Simulation summary

Compound & Space group & Case & Theory & Remark & Result & experiment \\
\hline
monoclinic ZrTeS2 & Pm & (001) biaxial strain, ε∥ = +3%, ε⊥ = 0 & r2SCAN+D3(BJ) & - & mean NN distance 2.483 angstrom; shortest S–neighbor distance in the first coordination shell 2.059 angstrom; longest S bond length in the first coordination shell 3.303 angstrom & - \\
PdSe & R-3m & - & optB88-vdW & - & atomic volume 20.5 Å³/atom & PdSe (P42/mbc): volume 19.50 Å³/atom (153 K, diffraction) \\
rhombohedral Nb3Sb2 & R-3m & at 2 gigapascals & LDA+SOC & - & electronic density of states near the Fermi level (within about 0.2 eV) 0.689 states/eV per atom & - \\
Hf4ZrSe10 & - & sheet & r2SCAN & - & valence band maximum below the vacuum level 5.95 eV & - \\
rhombohedral Ga4BN4As & R3m & at 1 gigapascals & LDA & - & electronic density of states near the Fermi level (within about 0.2 eV) 0.123 states/eV per atom & - \\
hexagonal V2MoTiN4 & P-6m2 & - & PBEsol & - & electronic density of states near the Fermi level (within about 0.2 eV) 0.560 states/eV per atom; G_VRH 219.6 GPa; E_Hill 541.1 GPa; elastic stiffness coefficient c11 575.4 GPa; elastic stiffness coefficient c12 197.4 GPa; elastic stiffness coefficient c13 183.9 GPa & - \\
monoclinic C3H9ClPb & P2_1/m & - & rVV10 & - & computed minimum direct energy gap 3.358 eV & - \\
hexagonal NiAgPd3Al & P-6m2 & - & LDA+SOC & doubtful & electronic density of states near the Fermi level (within about 0.2 eV) 0.480 states/eV per atom & - \\
tetragonal PoCl2 & P4/mmm & Pmmm initial structure & r2SCAN & - & electronic density of states near the Fermi level (within about 0.2 eV) 0.494 states/eV per atom; average Fermi velocity 8.048 10⁵ m/s; elastic stiffness coefficient c11 91.55 GPa; elastic stiffness coefficient c13 28.12 GPa; elastic stiffness coefficient c33 100.7 GPa; total-energy difference E − E_P4/mmm -0.47 meV per atom & - \\
orthorhombic ZrNb3AlN5 & Imm2 & - & PBEsol & - & electronic density of states near the Fermi level (within about 0.2 eV) 0.417 states/eV per atom & - \\
orthorhombic germanium(IV) oxide (GeO2) & Pbca & - & r2SCAN & - & formation energy per atom -1.80 eV atom⁻¹ & GeO2 (phase not stated): formation enthalpy -580 kJ/mol (298 K) \\
tetragonal URhSi5 & P4/mmm & - & LDA & - & atomic volume 15.3 Å³/atom & - \\
CdI2-type silicon(IV) sulfide & - & - & HSE06+D3(BJ) & doubtful: it includes the strain energy of another functional's geometry & formation energy per atom -0.81 eV atom⁻¹ & SiS2 (Ibam): formation enthalpy -250.6 kJ/mol (298 K) \\
monoclinic Ga4Al4AsPSb6 & Cm & at 1.5 gigapascals & r2SCAN & - & atomic volume 26.7 Å³/atom & - \\
tetragonal Nb2Cr3 & I4/mmm & - & SevenNet-0 (machine-learned potential) & without LO-TO splitting & ω_max(Γ) 222 cm-1 & - \\
hexagonal iron monogermanide & - & - & LDA & - & magnetic moment 0.57 μB per atom & FeGe (cubic B20, P213): saturation moment per atom 0.5 μB \\
orthorhombic Zn5CdSiO8 & Immm & - & MACE-MPA-0 (machine-learned potential) & - & formation energy per atom -1.65 eV atom⁻¹ & - \\
AuAlSnSe4 & I-4 & - & HSE06 & - & computed minimum direct energy gap 1.512 eV; mh* (harmonic average over directions) 0.325 m_0; G_VRH 17.01 GPa; E_Hill 43.54 GPa; elastic stiffness coefficient c11 47.29 GPa; elastic stiffness coefficient c12 20.55 GPa & - \\
hexagonal Zr3NiLiCuAl3 & P-62c & - & HSE06 & - & computed band gap 0.00 eV & - \\
In4SiS3 & Pmmm & - & r2SCAN & - & ρ_calc 5.507 g/cm³; mean NN distance 2.727 angstrom & - \\
monoclinic Re3S3SeTe2 & Cm & - & r2SCAN+D3(BJ) & - & average of the 6 shortest interatomic distances from the Re site 2.531 angstrom & - \\
tetragonal BeMn3Te4 & P-4m2 & under uniaxial strain of +2.25% in the [110] direction, other dimensions fixed & SevenNet-l3i5 (machine-learned potential) & - & E_strain 2.407 meV per atom; applied uniaxial stress (σ > 0 for tension) 1.146 GPa & - \\
cubic plutonium dodecaboride (PuB12) & Fm-3m & uniaxial strain ε = +3% along [001] & HSE06 & - & computed band gap 0.00 eV & - \\
anatase titanium(IV) oxide & I4_1/amd & - & GFN1-xTB (tight binding) & - & G_VRH 41.18 GPa; E_Hill 111.4 GPa; total-energy difference E − E_Pbcn 108.7 meV per atom; VRH Poisson's ratio 0.353; speed of sound (longitudinal, polycrystalline) 6.454 km s⁻¹ & TiO2 (phase not stated): shear modulus 115 GPa, Young's modulus 282 GPa, Poisson's ratio 0.28 (polycrystal, 298 K); TiO2 (rutile, P42/mnm): longitudinal speed of sound 9.21 km/s \\
hexagonal LuV2 & P6/mmm & lattice parameters set to UV2 values & PBEsol & - & average Fermi velocity 2.169 10⁵ m/s & - \\
rhombohedral ordered Hf0.75Ti0.25Fe2 & R3m & (10-10) in-plane biaxial strain of -0.75% & PBEsol & doubtful & computed band gap 0.00 eV & - \\
monoclinic BiTaS4 & P2/m & - & rVV10 & - & computed band gap 0.00 eV & - \\
tetragonal silicon(IV) oxide (SiO2) & I4_1/amd & - & PBEsol & - & lowest optical-branch frequency at the BZ center (negative for an imaginary mode) 339.5 cm-1; orientationally averaged electronic relative permittivity εr,∞ 3.256; n∞ (orientational average) 1.804; linear birefringence (e-ray index minus o-ray index) 0.018 & SiO2 (amorphous): electronic permittivity 2.13; SiO2 (quartz, P3121): refractive index 1.553 (at 589.3 nm, 293 K), size of the birefringence 0.009 (amethyst quartz) \\
Pb4Sn2S3Te3 & P3m1 & - & GW (G₀W₀@HSE06) & - & computed band gap 0.54 eV & - \\
orthorhombic Mg4Mo3WN8 & Imm2 & (001) in-plane biaxial strain of -3% & MACE-MPA-0 (machine-learned potential) & - & E_strain 23.71 meV per atom; average in-plane stress (σxx + σyy)/2 (tensile > 0) -12.98 GPa & - \\
Si6CSn4Ge & P1 & - & PET-OMAD-S (machine-learned potential) & - & atomic volume 22.1 Å³/atom & - \\
orthorhombic Mg3HfTi2Ag6 & Cmmm & - & HSE06 & - & computed band gap 0.00 eV & - \\